First-principles data

| compound | space group | case | experiment | functional | remark | result |
|---|---|---|---|---|---|---|
| TaNbC | P3m1 | - | - | PET-OMAD-S (machine-learned potential) | - | V/N 13.7 Å³ per atom |
| Na2LiGaAs2 | Cmce | neutral Li-on-Na antisite (site 2 of 2), 24-atom cell, from the pure elements | - | PET-OMat-S (machine-learned potential) | - | defect formation enthalpy ΔHf 0.05 eV |
| (11-20) wurtzite GaP surface | #186 | 3.8 Å thick layer | GaP (F-43m): ionisation energy = 5.86 eV | PBEsol+D3(BJ) | - | E_vac − E_VBM 5.85 eV |
| (11-20) NbVC surface | #156 | 6.0 Å thick layer | - | DFT-r2SCAN | - | computed electronic band gap 0.00 eV |
| TaMoS2Se2 | #187 | substitutional Fe impurity at the Mo site, at a (0001) biaxial strain of -3% (ordered structure's axes), site fraction 1/4 | - | PBE+D3(BJ) | - | unit-cell parameter a 3.186 Å; lattice parameter c 12.32 Å; mean distance between the dopant and its 6 nearest neighbours 2.327 Å; lattice volume change on a per-atom basis -1.262 % |
| TaRu3 | #221 | - | - | DFT-PBEsol | - | average DOS within approximately ±0.2 eV of the Fermi level 1.096 states/eV per atom; ⟨vF⟩ 4.896 10⁵ m/s |
| (001) TiGeSi surface | #15 | 6.5 Å thick layer | - | DFT-PBE | - | electron work function 3.93 eV |
| Li2AgCd | - | (110) thin film, t ≈ 9 Å, outermost Ag atoms replaced with Au | - | DFT-PBEsol | - | electron work function 3.83 eV |
| (0001) LiAg2 surface | #164 | 20.5 Å thick layer | - | DFT-PBEsol | - | electron work function 4.13 eV |
| CsK2Cl3 | #12 | - | - | DFT (LDA) | doubtful | directionally averaged hole effective mass (harmonic mean) 1.394 m_e |
| tetragonal WSi2 | #139 | - | volume = 13.48 Å³/atom (diffraction) | DFT-PBE | - | V/N 13.7 Å³ per atom |
| CsRb2Ga9 | I-4m2 | - | - | PET-OMat-S (machine-learned potential) | - | elastic stiffness c44 21.01 GPa; maximum phonon frequency at Γ (simulation cell) 231.7 cm-1; mixing enthalpy with respect to I-4m2 RbGa3 and I-4m2 CsGa3 3.116 meV atom⁻¹; Voigt-Reuss-Hill Poisson ratio ν_VRH 0.217; isotropic aggregate VP 3.378 km/s; vt (polycrystal) 2.031 km/s |
| (11-20) HgZnSe2 surface | #156 | 6.3 Å thick layer | - | DFT (LDA) | - | electron affinity (EA) 4.63 eV |
| Mg6Zn2Te7Se | #44 | - | - | DFT-r2SCAN | - | conduction-band effective mass 0.77 m_e |
| GeBi2Te4 | #160 | substitutional As impurity at the Te site (next to 6 Bi), doped with 25% arsenic | undoped GeBi2Te4 (trigonal, R-3m): band gap = 0.19 eV | DFT (LDA) | - | computed widest gap in the density of states around EF 0.315 eV; computed gap between the highest occupied and lowest unoccupied levels 0.000 eV |
| KNa2Nb3O9 | P3m1 | - | - | DFT-PBE | - | V/N 12.9 Å³ per atom |
| WMo2S3Se3 | #8 | two-dimensional structure, thickness 1 layer | - | DFT-PBE | doubtful: it includes the strain energy of another functional's geometry | heat of formation -0.76 eV atom⁻¹ |
| C15 KBi2 | - | neutral K vacancy, Bi-rich limit, 24-atom supercell | - | revPBE | doubtful: the k-mesh, or the interpolation on it, may be too coarse | defect formation enthalpy ΔHf 0.62 eV |
| karrooite (MgTi2O5) | - | - | formation enthalpy = -2509 kJ/mol, or -3.251 eV/atom (298 K, NIST-JANAF thermochemical tables) | DFT-r2SCAN | doubtful: it includes the strain energy of another functional's geometry | heat of formation -3.30 eV atom⁻¹ |
| CrMoN2 | P3m1 | - | - | DFT-r2SCAN | doubtful | average DOS within approximately ±0.4 eV of the Fermi level 0.552 states/eV per atom |
| (100) AlTaO4 surface | #12 | 11.6 Å thick layer | - | DFT-r2SCAN | - | ⟨dNN⟩ 1.860 Å; distance between the top and bottom atomic planes of the slab 10.18 Å; smallest interatomic separation 1.790 Å |
| ZrSeTe | - | two-dimensional structure | - | DFT-PBE | - | average DOS within approximately ±0.4 eV of the Fermi level 0.248 states/eV per atom |
| AgInTe2 | #160 | neutral In vacancy, cell size N_atoms = 28 | - | DFT-PBEsol | - | average DOS within approximately ±0.4 eV of the Fermi level 0.355 states/eV per atom |
| SnO | #31 | - | SnO (P4/nmm): smallest direct gap = 2.27 eV | r2SCAN+rVV10 | - | computed Eg (direct) 2.358 eV |